{"formula": "YPbPS", "case": "(110) film, about 12 Å thick (on the ordered crystal's own axes), with Bi for the outermost Y", "xc": "DFT (PBE)", "mean distance to the closest neighbouring atom [angstrom]": 2.788, "geometric thickness (center to center of the outermost atoms) [angstrom]": 8.947, "shortest interatomic distance between a substituted site and the remainder of the film [angstrom]": 2.699}
{"formula": "Si3H", "case": "neutral Si vacancy (site 3 of 3) in a sheet, 32-atom cell, H-rich", "xc": "vdW-DF2", "remark": "doubtful: it includes the strain energy of another functional's geometry", "E_f [eV]": 3.2}
{"formula": "orthorhombic Ge1 O4 Si1(010) surface", "sg": "Cmmm", "case": "15.3 Å film", "xc": "DFT (PBEsol)", "VBM depth below vacuum [eV]": 7.7}
{"formula": "orthorhombic As1 In3 P2(010) surface", "sg": "Imm2", "case": "6.3 Å film", "xc": "HSE06@PBE", "VBM depth below vacuum [eV]": 5.4}
{"formula": "hexagonal Bi3 Na1", "sg": "P63/mmc", "case": "neutral Bi monovacancy, 24-atom cell, Bi-rich", "xc": "PBE+D3(BJ)", "E_f [eV]": 0.6}
{"formula": "orthorhombic Ge1 Pd2 Si1(010) surface", "sg": "Pmc21", "case": "18.8 Å film", "xc": "DFT (PBE)", "E_vac − E_F [eV]": 4.3}
{"formula": "tetragonal Br1 Fe2 P1", "sg": "P4mm", "case": "isolated sheet, 2 layers", "xc": "PBE+D3(BJ)", "cleavage energy E_cl [J m⁻²]": 0.6}
{"formula": "2H-WSSe", "sg": "P63mc", "xc": "PBE+D3(BJ)", "lattice constant a [angstrom]": 3.214, "c [angstrom]": 12.42, "ρ_calc [g/cm3]": 8.814, "mean distance to the closest neighbouring atom [angstrom]": 2.452, "mean interlayer spacing ⟨d⟩ [angstrom]": 6.212}
{"formula": "LuScSi2O7", "sg": "C2", "case": "P substituting for O (site 3 of 4), 1 in 21", "xc": "SevenNet-l3i5+D3(BJ) (machine-learned potential)", "substitutional energy [eV]": 7.0}
{"formula": "rutile ZnF2", "sg": "P42/mnm", "case": "neutral F interstitial, 24-atom cell", "experiment": "undoped ZnF2 (P42/mnm): band gap 7.0 eV", "xc": "HSE06@PBE", "remark": "doubtful", "calculated largest gap near E_F [eV]": 3.197}
{"formula": "GaSn", "case": "(100) film, about 11 Å thick, with Pb for the outermost Sn", "xc": "DFT (PBE)", "E_vac − E_F [eV]": 3.9}
{"formula": "orthorhombic Ba1 O5 Sr4", "sg": "Immm", "case": "neutral O monovacancy (site 3 of 3), 30-atom cell", "xc": "DFT (PBEsol)", "total spin magnetic moment of the cell [μB]": 0.095, "max. atomic spin moment m_s [μB]": 0.003}
{"formula": "hexagonal Hf1 Mo1 N2(11-20) surface", "sg": "P-6m2", "case": "4.5 Å film", "xc": "DFT (PBEsol)", "specific surface energy [J m⁻²]": 1.8}
{"formula": "Mg1 O3 Ti1", "case": "(0001) slab, about 9 Å thick, with Ge for the outermost Ti", "xc": "DFT (PBE)", "VBM depth below vacuum [eV]": 7.2}
{"formula": "hexagonal Mo3 Rb1 Te3", "sg": "P63/m", "xc": "DFT (PBE)", "remark": "doubtful: it includes the strain energy of another functional's geometry", "E_form [eV/atom]": -0.5}
{"formula": "rock-salt AgCl", "sg": "Fm-3m", "experiment": "smallest direct gap 5.1 eV (roughly, at an unstated temperature, from the absorption edge)", "xc": "DFT (PBEsol)", "calculated minimum direct band gap [eV]": 2.756}